crystal  space group  system  method  remark  result  measured
ordered Mg1.5Zn0.5SiO4  No. 166  -  PBEsol+D3(BJ)  -  electron band mass 0.36 m_0  -
orthorhombic ruthenium diboride  -  +2.4% isotropic strain within the (001) plane  r²SCAN+rVV10  -  average volume per atom 9.3 A^3/atom  unstrained RuB2 (Pmmn): volume 8.97 Å³/atom (diffraction)
L12 WCo3  -  -  GGA-PBE  -  near-Fermi-level density of states (DOS, window half-width ≈ 0.2 eV) 0.751 states/eV per atom; mean carrier speed at the Fermi energy 2.337 10⁵ m/s; spin polarization near the Fermi level -5.56 %; maximum local spin moment 0.226 μ_B  -
AgWO3  No. 221  -  GGA-PBEsol  without LO-TO splitting  highest optical phonon frequency at Γ 640 cm^-1  -
ordered In0.5Al0.5Bi  No. 47  -  PET-MAD-S 1.6 (machine-learned potential)  -  E_f 0.16 eV per atom  -
TiV2Co6Ni3  No. 166  -  GGA-PBE  -  maximum local spin moment 0.730 μ_B  -
B3 lithium chloride  -  -  GGA-PBEsol  doubtful  Poisson's ratio ν_H in the Hill approximation 0.359  LiCl (rock salt, Fm-3m): Poisson's ratio 0.217 (300 K, Hill average of single-crystal constants, ultrasonic pulse)
CsNbS3  No. 221  -  DFT-LDA  -  average volume per atom 22.6 A^3/atom  -
ordered ZrS1.5Se0.5  -  2D sheet  GGA-PBE  -  E_vac − E_VBM 6.10 eV  -
ordered In0.25Ga0.75P  No. 160  -1.5% isotropic strain within the (0001) plane  MS2  -  electron band mass 0.35 m_0  -
ordered K0.5Li0.5TaO3  No. 146  -  GGA-PBE  -  average volume per atom 12.7 A^3/atom  -
ordered In0.5Ga0.5As0.5Sb0.5  No. 160  -1.5% isotropic strain within the (0001) plane  PET-OMAD-S (machine-learned potential)  -  average volume per atom 28.0 A^3/atom  -
Au2AgIn  No. 38  -  optB86b-vdW  -  computed band gap 0.00 eV  -
CdPb3O4  No. 99  using the CdSn3O4 cell parameters  PBE+D3  doubtful  electron band mass 0.77 m_0  -
MgGeN2  P3m1  -  PBE+D3  -  average volume per atom 12.1 A^3/atom  -
PbSi9  No. 5  -  PW91  -  electronic DOS g(E_F) 0.331 states/eV per atom  -
ordered PbS0.2Se0.8  No. 139  -2.25% equibiaxial strain in (110), other strain components zero  GGA-PBEsol  -  average nearest-neighbour interatomic distance 2.940 Å; minimum first-shell coordination distance d_min of Pb 2.890 Å; maximum first-shell bond length around lead 3.034 Å  -
fcc iridium  -  -  GGA-PBE  -  electronic DOS g(E_F) 0.883 states/eV per atom; mean carrier speed at the Fermi energy 8.302 10⁵ m/s; isotropic shear modulus μ (Hill approximation) 227.3 GPa; modulus of elasticity (Hill average) 561.8 GPa; elastic stiffness coefficient c11 597.1 GPa; elastic stiffness coefficient c12 233.2 GPa  shear modulus 208 GPa (293 K), Young's modulus 538 GPa (fcc, 298 K), C11 596 GPa (0 K), C12 242 GPa (single crystal, 300 K)
Al2NP  No. 156  +2.4% [1-100] uniaxial strain  GGA-PBE  doubtful: the k-mesh, or the interpolation on it, may be too coarse; without LO-TO splitting  highest optical phonon frequency at Γ 630 cm^-1  -
ordered Na0.75Li0.25AlO2  No. 5  -  HSEsol  -  computed band gap 5.49 eV  -
willemite-II silicon nitride  -  -  SevenNet-l3i5 (machine-learned potential)  -  relative energy E_rel (reference: P63/m structure) 93.42 meV per atom  -
CsCl-type TlI  Pm-3m  -  B3PW91  -  computed band gap 2.21 eV  TlI (Cmcm): band gap 2.79 eV
Ga4Al2N3As3  P3m1  -  r2SCAN meta-GGA  -  near-Fermi-level density of states (DOS, window half-width ≈ 0.4 eV) 0.059 states/eV per atom  -
Mg6WSO12  No. 148  -  GGA-PBE  doubtful: it includes the strain energy of another functional's geometry  E_f -2.25 eV per atom  -
RuCoNiSi6  No. 156  -1.5% isotropic strain within the (0001) plane  PET-OMat-S (machine-learned potential)  -  average volume per atom 13.6 A^3/atom  -
In2GaSbAs2  No. 156  -  GGA-PBE  -  E_f -0.19 eV per atom  -
CoCuGeSi  No. 6  -  MACE-MPA-0 (machine-learned potential)  without LO-TO splitting  highest optical phonon frequency at Γ 348 cm^-1  -
SrPbO3  Pm-3m  -  GGA-PBEsol  -  longitudinal sound speed in the polycrystalline material 5.263 km/s; aggregate shear-wave velocity V_S 2.911 km/s; θ_D^el 391.1 K  -
Ni2In2Bi  No. 156  -  r2SCAN meta-GGA  -  average volume per atom 19.5 A^3/atom  -
HfSnS2Se2  No. 156  pressure: 4 GPa  PBE0@PBE  -  computed smallest direct gap 2.723 eV  -
ordered GaP0.5Sb0.5  No. 115  P-4m2 atomic arrangement with 17% mixed pairs  GGA-PBEsol  -  total energy with respect to the P-4m2 configuration with 33% unlike-atom pairs -3.987 meV per atom  -
Sr2CP2Cl2  No. 12  -2% isotropic strain within the (001) plane  PBE0@PBE  -  computed band gap 2.87 eV  -